Computed values

orthorhombic lithium selenogallate | PBEsol | atomic volume 23.1 Å3/atom; vs lab value: volume 22.98 Å³/atom (diffraction)
HfB (hafnium monoboride) (Fm-3m), in the unit cell of HfC | optB88-vdW | electronic density of states near the Fermi level (within about 0.2 eV) 0.501 states/eV per atom | average Fermi velocity 7.199 10⁵ m/s | Hill shear modulus 119.0 GPa | E_VRH 311.2 GPa | elastic tensor component C11 607.1 GPa | elastic tensor component C12 101.2 GPa
Ga5NSb4 (P4/mmm) | PBEsol (remark: doubtful) | electronic density of states near the Fermi level (within about 0.2 eV) 0.446 states/eV per atom
AgNi2Al (P3m1), biaxial ε_∥ = -3.6%, (10-10) plane | r2SCAN | magnetic moment per atom 0.24 μB/atom
hexagonal chromium disilicide | PBEsol | bulk modulus K 211 GPa; vs lab value: bulk modulus 172 GPa (single crystal)
ZnIn4GeN6 (Cm), in the unit cell of ZnIn4SiN6 | PBE | average distance from each atom to its closest neighbor 1.994 angstrom | avg. NN distance at the Ge site (4 neighbors) 1.884 angstrom
Ga3AlP3As (Cm), +3% biaxial strain in the (001) plane, other dimensions held | PBE+D3(BJ) | calculated energy gap 0.91 eV
LaBiAl2O6 (R32) | PBEsol | lowest zone-center optical phonon frequency (negative if imaginary) -81.37 cm-1 | relative permittivity ε_r (electronic contribution, averaged over directions) 5.911 | long-wavelength index of refraction (isotropic average) 2.431 | refractive index difference n_e − n_o 0.031
Pt (platinum) (Fm-3m) | PBE | electronic density of states near the Fermi level (within about 0.2 eV) 1.788 states/eV per atom | average Fermi velocity 4.332 10⁵ m/s | Hill shear modulus 63.37 GPa | E_VRH 175.4 GPa | elastic tensor component C11 316.0 GPa | elastic tensor component C12 219.6 GPa; vs lab value: shear modulus 64.1 GPa, Young's modulus 171 GPa (fcc, 293 K, static), C11 346.7 GPa (single crystal, 300 K), C12 250.7 GPa (fcc, 298 K)
InGa2PBi2 (I-4m2), biaxial ε_∥ = -3%, (001) plane | PET-OMAD-S (machine-learned potential) | energy relative to the unstrained structure 8.829 meV atom⁻¹ | average in-plane stress (tensile positive) -1.625 GPa
GeSnSSe (R3m) | PBE | atomic volume 24.5 Å3/atom
InGaN2 (P3m1), -3% uniaxial strain along [11-20], other dimensions held | SevenNet-l3i5 (machine-learned potential) | energy relative to the unstrained structure 9.238 meV atom⁻¹ | uniaxial normal stress (compression negative) -7.289 GPa
NiAs-type CrSb (P63/mmc), spins alternating (0001) planes | PBE | atomic volume 20.2 Å3/atom; vs lab value: CrSb (P63/mmc): volume 19.88 Å³/atom (diffraction)
ordered Ge0.75Si0.25 (P3m1), +2.4% biaxial (0001) strain at constant perpendicular cell length | GFN1-xTB (tight binding) | calculated direct gap E_g,dir 0.196 eV
SrCaNCl (R3m), +2.4% biaxial strain in the (0001) plane | PBE | strain perpendicular to the (0001) plane -1.251 %
CsPbHBr2 (P4/mmm) | SevenNet-l3i5 (machine-learned potential) (remark: without LO-TO splitting) | highest optical phonon frequency at Γ 554 cm-1